Compound & Space group & Case & Theory & Remark & Result & experimental value \\
\hline
Ga2 K1 Na1 Sb8 & Pmn21, orthorhombic & temperature: 300 & Boltzmann equation in PET-MAD, on a structure that the potential relaxed and DFT didn't & - & average lattice thermal conductivity at 300 K from the Boltzmann transport equation with a machine-learned potential 0.69 W m-1 K-1; lattice thermal conductivity along the most conductive direction at 300 K from the Boltzmann transport equation with a machine-learned potential 1.36 W m-1 K-1; lattice contribution to the thermal conductivity at 300 K, minimized over direction (Boltzmann equation, ML interatomic potential) 0.34 W m-1 K-1; κ_ph anisotropy ratio (max/min, 300 K, MLFF + BTE) 4.06; isotropic average of κ_l at 300 K in the absence of isotopic disorder (MLFF-based Boltzmann transport calculation) 0.69 W m-1 K-1; mean ratio of phonon linewidth to phonon frequency at 300 K from the Boltzmann equation with MLIP force constants 3.57 % & - \\
As2 Fe2 Mg1 & P42/nmc, tetragonal & - & r2SCAN meta-GGA & - & average volume per atom 19.9 Å^3/atom & - \\
NaCl-type LuS & - & - & r2SCAN meta-GGA & - & formation enthalpy -2.06 eV atom⁻¹ & formation enthalpy -416.6 kJ/mol (powder, 298 K, Knudsen effusion mass spectrometry with Gibbs-Duhem integration) \\
As3 Sb1 Sn2 & I4/mmm, tetragonal & - & r2SCAN+rVV10 & - & shear modulus G 39 GPa; elastic modulus (E) 100 GPa & - \\
Li2 Nb6 O24 Ti1 Tl12 & C2/m, monoclinic & - & HSE06 hybrid DFT & - & formation enthalpy -1.91 eV atom⁻¹ & - \\
Cs1 Lu1 O12 Pr2 Re2 & R-3, rhombohedral & - & r2SCAN0 & - & average volume per atom 18.6 Å^3/atom & - \\
Ag2 Au1 Cu9 O6 & P-3m1, trigonal & - & r2SCAN+U & - & D_calc 7.08 g/cm³; E_hull (compound itself excluded from the hull) 94 meV per atom & - \\
Be1 Ni2 & I4/mcm, tetragonal & - & r2SCAN meta-GGA & - & net magnetization 0.00 Bohr magnetons per atom & - \\
Nb2CSb & R3m & - & rev-vdW-DF2 & - & average volume per atom 15.8 Å^3/atom & - \\
Br5 Ge2 Li1 & C2/m, monoclinic & - & a learned potential, harmonic, on a structure that the potential relaxed and DFT didn't & - & frequency of the softest zone-centre optic mode with a machine-learning interatomic potential (negative when imaginary) 30 1/cm; ML-potential frequency of the top Gamma-point phonon excluding the LO shift 278 1/cm; lowest vibrational wavenumber among modes that double the unit cell (machine-learned force field, negative when imaginary) 15 1/cm; wavenumber of the largest imaginary mode from a machine-learned force field (written as negative, 0 if absent) -10 1/cm; upper limit of the phonon spectrum predicted by an ML potential 298 1/cm & - \\
Ba3 Hf2 K1 Nb2 O12 & P-4m2, tetragonal & - & r2SCAN meta-GGA & - & D_calc 7.06 g/cm³; E_hull (compound itself excluded from the hull) 19 meV per atom; cohesive energy per atom 6.63 eV atom⁻¹; density of states at the Fermi energy 0.20 per eV per atom & - \\
Cu1 Gd2 O6 Ti1 & P21/m, monoclinic & - & r2SCAN meta-GGA & without LO-TO splitting & highest phonon wavenumber at q = 0 (without LO–TO splitting) 735 1/cm & - \\